| Formula | Space group | Case | Theory | Remark | Atomic volume [Å^3/atom] | expt. |
|---|---|---|---|---|---|---|
| Au$_{2}$Cs$_{2}$TeSe | Amm2 | m/n superlattice, m = 1, n = 1 | PBEsol | - | 38 | - |
| rutile TiO$_{2}$ | - | - | rigid-ion Morse (force field) | - | 10 | volume = 10.41 Å³/atom (diffraction) |
| Co$_{2}$Ir$_{2}$SiGe | P4/nmm | m/n superlattice, m = 2, n = 2 | PET-OMat-S (machine-learned potential) | - | 13 | - |
| V6GaNi | Pm-3 | 1 + 1 superlattice | PET-OMat-S (machine-learned potential) | - | 13 | - |
| Ba2Mg4Au2ZnCd | P4mm | 1 + 1 superlattice | HSE06 | - | 27 | - |
| Fe2Ga | P-3m1 | - | LDA | - | 11 | - |
| PtCsFrH$_{2}$ | I4mm | m/n superlattice, m = 3, n = 3 | vdW-DF2 | - | 30 | - |
| TiNiSi-type NiMnSi | - | - | PBEsol | - | 11 | - |
| CdMnCs$_{2}$Br$_{6}$ | P$\bar{6}$m2 | m/n superlattice, m = 2, n = 2 | PET-OMat-S (machine-learned potential) | not the ground state | 36 | - |
| Al3Ni2CoPtRu | R3m, no. 160 | m/n superlattice, m = 2, n = 2 | PBEsol | - | 12 | - |
| Pd$_{2}$Si | Fm$\bar{3}$m | - | WC | - | 15 | Pd2Si (P-62m): volume = 13.94 Å³/atom (diffraction) |
| Nb2Co2SiGe | Pmc21 | 4 + 4 superlattice | PBEsol | - | 13 | - |
| Mn$_{2}$WVTa$_{4}$ | P4/mmm | m/n superlattice, m = 2, n = 2 | SevenNet-0 (machine-learned potential) | - | 15 | - |
| AuAgTa$_{6}$ | P4/mmm | m/n superlattice, m = 1, n = 1 | EAM (force field) | - | 18 | - |
| AlCo$_{4}$Mn$_{2}$Ge | P4/mmm | m/n superlattice, m = 1, n = 1 | r²SCAN | - | 11 | - |
| KRbH$_{2}$S$_{2}$O$_{6}$ | P$\bar{1}$ | m/n superlattice, m = 2, n = 2 | PBEsol | - | 14 | - |